Simulation summary

Formula; Symmetry; Case; Method; Remark; Result; observed
Mg2MnPN4; No. 42; -; DFT-HSE06; -; maximum local spin moment 3.496 μB; -
lead manganese fluoride PbMn2F6; No. 162; -; DFT-HSE06; -; maximum local spin moment 4.640 μB; -
cadmium molybdenum fluoride CdMoF6; No. 148; +0.8% biaxial strain in the (0001) plane; WC; -; "maximum local spin moment 1.544 μB; strain energy per atom 0.191 meV per atom; average in-plane stress (σxx + σyy)/2 (tensile > 0) 0.178 GPa"; -
Co3BSbO7; Cm; -; DFT-r2SCAN; -; maximum local spin moment 2.680 μB; -
SrNiSb2O6; R3; -; DFT-PBEsol; -; maximum local spin moment 1.524 μB; -
Ce2S2Te; No. 139; -; DFT-HSE06; -; maximum local spin moment 0.975 μB; -
Fe-Pd compound FePd3; No. 59; spins parallel; SOGGA; -; maximum local spin moment 3.223 μB; FePd3 (Cu3Au type, Pm-3m): ordered moment 2.73 μB (for Fe, 300 K, neutron diffraction and magnetization)
cadmium chromium vanadium oxide CdCr2VO6; No. 146; +3% uniaxial strain along [11-20]; DFT-HSE06; -; maximum local spin moment 2.617 μB; -
rutile manganese dioxide; -; +1.5% biaxial strain in the (001) plane, other dimensions held; TASK; -; maximum local spin moment 2.985 μB; unstrained MnO2 (rutile, P42/mnm): ordered moment 2.34 μB (for Mn, neutron scattering)
Ba2MnMoO6; Fm-3m; -; DFT (LDA); -; maximum local spin moment 3.281 μB; ordered moment 4.04 μB (cubic rock-salt-ordered double perovskite, powder, for Mn, neutron diffraction)
Rb2Co2O3F2; No. 8; -; DFT-r2SCAN; -; maximum local spin moment 2.800 μB; -
Fe6SiC2F6; No. 162; -; DFT-HSE06; -; maximum local spin moment 3.366 μB; -
NiOF3; C2/m; -2.4% uniaxial strain along [010], other dimensions held; DFT-HSE06; doubtful: the run may have ended in a false, metastable or unconverged electronic or spin state; maximum local spin moment 1.176 μB; -
ferrous bromide; No. 12; -; DFT-HSE06; not the ground state; maximum local spin moment 3.697 μB; FeBr2 (CdI2 type, P-3m1): ordered moment 4.4 μB (for Fe, extrapolated to 0 K)
manganese disulfide; No. 166; -; r2SCAN+rVV10+SOC; -; "maximum local spin moment 3.151 μB; maximum absolute m_orb over all atomic sites 0.001 μB"; MnS2 (Pa-3): ordered moment 5 μB (for Mn, 4.2 K)
MoMnCl5; C2/c; -; DFT-r2SCAN; -; maximum local spin moment 4.415 μB; -
C14H24CoN2O15P4; C2/c; -; r2SCAN+rVV10; -; maximum local spin moment 2.657 μB; -
erbium palladium oxide ErPdO2; No. 166; -; mBEEF; -; maximum local spin moment 2.651 μB; -
PbVF6; R-3; -; DFT-HSE06; -; maximum local spin moment 0.966 μB; -
Am2O2BrCl; No. 99; +3% biaxial strain in the (100) plane, other dimensions held; DFT-HSE06; -; maximum local spin moment 5.978 μB; -
rokühnite (H4FeO2Cl2); -; -1.5% uniaxial strain along [001]; B3LYP; -; maximum local spin moment 3.634 μB; -
cubic nickel monoxide; -; -; DFT-r2SCAN; not the ground state; maximum local spin moment 1.694 μB; ordered moment 1.94 μB (for Ni, at 2 K, by neutron diffraction, on a powder)
EuNi; Cmcm; on the lattice of EuPd; PBEsol+SOC; -; "maximum local spin moment 6.504 μB; maximum absolute m_orb over all atomic sites 0.491 μB"; -
manganese platinum telluride MnPtTe; No. 160; -1.5% uniaxial strain along [1-100]; DFT-HSE06; -; maximum local spin moment 4.419 μB; -
cesium potassium chromium telluride CsK2Cr3Te6; No. 12; spins alternating (100) planes; DFT-HSE06; -; maximum local spin moment 3.336 μB; -
NpSO5; -; sheet; N12; -; maximum local spin moment 1.111 μB; -
zirconium vanadium oxide ZrV2O6; No. 8; spins parallel; AM05; -; maximum local spin moment 1.093 μB; -
iron gallium iodide FeGaI6; No. 8; at 0.5 GPa; DFT (LDA); -; maximum local spin moment 3.380 μB; -
Li2EuGeS4; No. 121; -; M05-2X; -; maximum local spin moment 6.870 μB; -
magnesium chromium fluoride MgCrF5; No. 15; spins up-down-up-down; DFT-r2SCAN; -; "maximum local spin moment 2.727 μB; ΔE relative to the FM-initialised state 1.199 meV per Cr atom"; -
Mn2IrO4; P2/m; -; PBEsol+SOC; -; "maximum local spin moment 4.348 μB; maximum absolute m_orb over all atomic sites 0.081 μB"; -
Cs2MnCl5Br; I4mm; spins up-up-down; PBEsol+U; -; "maximum local spin moment 3.093 μB; relative total energy (ferromagnetic start = 0) -2.465 meV per Mn atom"; -